Computed values

Within r2SCAN+rVV10, C12H4At4Se2S4 (No. 2) is found to have a volume of 18.3 Å³ per atom.
Rh2Si2U (No. 129) was studied in DFT-r2SCAN (remark: doubtful), where its volume equals 16.6 Å³ per atom. When Rh2Si2U (I4/mmm) is measured, the volume is 16.08 Å³/atom (diffraction).